rhombohedral VTa2Se4S2 in R3m, rhombohedral by r²SCAN+rVV10 -> V/N 21 Å³/atom
orthorhombic AuCu6Pt5 in Cmmm, orthorhombic by r²SCAN -> formation energy per atom -0.1 eV/atom
triclinic C24H32N8O6S2 in P-1, triclinic by r²SCAN+rVV10 shifted to the HSE06 gap -> absorption threshold for vertical transitions at α = 1 μm⁻¹ 4.42 eV, calculated absorption onset energy minus bandgap 0.00 eV, absorption threshold for vertical transitions at α = 10 μm⁻¹ 4.47 eV, direct optical absorption coefficient α at λ = 589 nm 0.00 per μm, ideal solar cell efficiency for a 0.5 μm thick absorber with direct absorption only 0.0 %
orthorhombic AlYGe in Cmcm, orthorhombic by r²SCAN -> avg. Bader vol. (Y) 16.2 Å^3, avg. Bader vol. (Al) 15.7 Å^3, avg. Bader vol. (Ge) 29.0 Å^3
tetragonal AgPt4Ca2Ge3 in P-4m2, tetragonal by r²SCAN -> interband imaginary permittivity ε″ at 3 eV 8.6, interband imaginary permittivity ε″ at 5 eV 5.8
tetragonal RhCr4V5 in P4/mmm, tetragonal by r²SCAN -> incompressibility 141 GPa
monoclinic TaTi2Te6 in C2/m, monoclinic by r²SCAN+rVV10 -> avg. Bader vol. (Ti) 10.9 Å^3, avg. Bader vol. (Ta) 15.8 Å^3, avg. Bader vol. (Te) 34.9 Å^3
cubic Sc2ZnSe4 in Fd-3m, cubic by r²SCAN + SOC -> r2SCAN band gap with spin-orbit coupling 0.38 eV; vs experiment: band gap = 1.33 eV (powder, band-to-band photoluminescence peak)
monoclinic Ti2FrBr7 in P2_1/m, monoclinic by r²SCAN+U+rVV10 -> V/N 31 Å³/atom
monoclinic Sn2PaTl2S6 in C2/m, monoclinic by r²SCAN+rVV10 -> intraband plasma frequency 1.79 eV, r.m.s. Fermi speed 2.69 ×10⁵ m/s, resistivity–mean free path product (ρλ) 43.9 ×10⁻¹⁶ Ω m², minimum plasma energy ħω_p 0.77 eV, largest intraband plasma frequency 2.36 eV, ρλ along the most favorable axis 26.7 ×10⁻¹⁶ Ω m²
monoclinic VSe3 in P2_1/m, monoclinic by HSE06 -> calculated bandgap energy 0.8 eV
orthorhombic CuSi2P3 in Imm2, orthorhombic by GW (G0W0 from HSE06) -> Z(VBM) 0.77, quasiparticle weight at the conduction band minimum 0.80